First-principles data

formula  space group  case  functional  formation energy per atom [eV/atom]  expt.
CoAs2  P21/c  -  r²SCAN  -0.3  formation enthalpy = -92.1 kJ/mol
LiTaO2  P63/mmc  -  r²SCAN  -2.6  -
Bi4Rb5  C2/m  -  r²SCAN+rVV10  -0.5  -
rock-salt TlCl  Fm-3m  -  r²SCAN+rVV10  -1.2  TlCl (Pm-3m): formation enthalpy = -48.6 kcal/mol (298 K)
AsLi7Na13  P4/mmm  -  r²SCAN  -0.1  -
Li2Ca2(CO3)3  R32  -  r²SCAN  -2.2  -
Bi2C2O10S  P-42_1m  -  r²SCAN  -1.4  -
Ge2O6Ti  R3  no spin  r²SCAN+rVV10  -2.3  -
Al2Cu9LiZn7  R3m  -  r²SCAN  -0.1  -
GaO3Sb  R3m  -  r²SCAN  -1.6  -
Al3F12Li2Na  C2/c  -  r²SCAN+rVV10  -3.6  -
Hg3RhTm4  Im-3m  -  r²SCAN  -0.6  -
CuMg2  Pnma  -  DFT-LDA  0.0  CuMg2 (Fddd): formation enthalpy = -29 kJ/mol, or -0.099 eV per atom (by calorimetry)
cubic double perovskite Ba2CaMoO6  -  -  r²SCAN+rVV10  -3.0  -
CSTa2  P6_3/mmc  -  r²SCAN  -0.8  -
B2H8NaRb  R-3m  -  r²SCAN+rVV10  -0.4  -
PPaPt  I4_1md  -  r²SCAN  -1.2  -
LiMgCuSi2  R3m  -  GGA-PBE  -0.1  -
Li6PTl2  P-3m1  -  r²SCAN  -0.4  -
BInO5Zn2  Pbam  -  r²SCAN  -2.0  -
SrLuInTe3  C2/m  -  HSE  -1.3  -
F4OTlV  P2_1/c  -  r²SCAN+rVV10  -2.7  -
cubic gallium monophosphide  -  -  r²SCAN  -0.5  formation enthalpy = -102 kJ/mol (cubic)
HfTe2Se  P21/m  -  r²SCAN+rVV10  -0.9  -
Li4P2Zn  R-3m  -  r²SCAN  -0.7  -
As3RbSn3  Pnma  -  r²SCAN+rVV10  -0.3  -
portlandite calcium dihydroxide  -  -  HSE06+D3  -2.0  formation enthalpy = -985 kJ/mol (trigonal)
Al4Pt4Si3  P-43m  -  r²SCAN  -0.7  -
Au3TaTe4  P-43m  -  GGA-PBEsol  -0.2  -
sodium tetrathioarsenate  P-42_1c  -  GGA-PBEsol  -0.8  -
alpha-titanium nitride bromide  Pmmn  -  r²SCAN+D4  -1.7  -
LaMgPb  I4/mmm  -  r²SCAN  -0.6  -